Calculated properties

compound; symmetry; system; method; atomic volume [A^3/atom]; experimental value
orthorhombic MgHfAg₄; Cmmm, orthorhombic; at 6 GPa; HSE06 hybrid DFT; 17.3; -
orthorhombic BeZnS₂; Pmc2₁, orthorhombic; -; optB88-vdW; 17.1; -
GePb2Te3; P-3m1; at 4 GPa; CAM-B3LYP; 30.6; -
tetragonal LaY₅Al₄; P4/mmm, tetragonal; -; r2SCAN meta-GGA; 25.9; -
tetragonal Cs₂SeI₄; I4/mmm, tetragonal; -; r2SCAN+D4; 51.3; -
orthorhombic MoC (molybdenum monocarbide); Cmcm, orthorhombic; at 12 GPa; r2SCAN-L; 10.6; -
K3VSe4; I-43m; -; TM; 30.0; -
Ca2Fe2Ge2C; C2/m; -; GGA-PBEsol; 16.2; -
monoclinic Cs₄Cu₄TeSe₃; Cm, monoclinic; -; MACE-MPA-0 (machine-learned potential); 39.1; -
trigonal HfWSi₂C₄; P3m1, trigonal; -; r2SCAN+SOC; 12.3; -
AlGaSe4; P1; -; rVV10; 26.5; -
trigonal Ge₃C; P3m1, trigonal; -; PET-OMAD-S (machine-learned potential); 18.3; -
Ta2CrTiMn2; C2/m; -; GGA-PBEsol; 13.8; -
ScPd2Al3; P6/mmm; -; r2SCAN meta-GGA; 16.6; -
orthorhombic PbO (lead monoxide); Pmn2₁, orthorhombic; -; r2SCAN+rVV10; 18.7; PbO (P4/nmm): volume = 19.64 Å³/atom (diffraction)
orthorhombic ordered Mg₀.₅Hg₀.₅Se; Pmn2₁, orthorhombic; -; HSE06 hybrid DFT; 25.7; -
tetragonal Mg₂SnGeP₄; I4̄, tetragonal; -; GGA-PBEsol; 23.4; -
tetragonal SnB₂Se₄; I422, tetragonal; -; r2SCAN meta-GGA; 21.6; -
cubic RbKNaBi; F4̄3m, cubic; -; r2SCAN meta-GGA; 36.3; -
monoclinic Sr₂Sb₂O₂S₃; C2/m, monoclinic; -; r2SCAN+rVV10; 21.6; -
hexagonal ordered In₀.₅Ga₀.₅; P6̄m2, hexagonal; -; vdW-DF3-opt1; 22.6; -
tetragonal AgMg₂InO₄; I4̄2m, tetragonal; -; SevenNet-0+D3(BJ) (machine-learned potential); 14.1; -
SrPbSe2; R-3m; -; GGA-PBEsol; 29.2; -
NaIrS2; R-3m; -; DFT-LDA; 17.0; -
AgZnGe; F-43m; -; HSE06 hybrid DFT; 19.2; -
monoclinic RbCdIrBr₄Cl₂; C2, monoclinic; -; GGA-PBEsol; 32.2; -
rhombohedral SrSi₂ (strontium disilicide); R3̄m, rhombohedral; -; OFR2; 23.7; SrSi2 (P4332): volume = 23.04 Å³/atom (diffraction)
monoclinic MgPb₅SSe₅; P2/m, monoclinic; +3% biaxial strain in the (001) plane; GGA-PBEsol; 27.4; -
Ba3LaY3O9; R3; -; GGA-PBEsol; 17.4; -
tetragonal CoRu₂Cu; P4/mmm, tetragonal; -; r2SCAN meta-GGA; 12.5; -
V2Nb2CN3; Pmm2; -; GGA-PBEsol; 9.7; -
InSb2AlP3As; Amm2; -; GGA-PBEsol; 23.5; -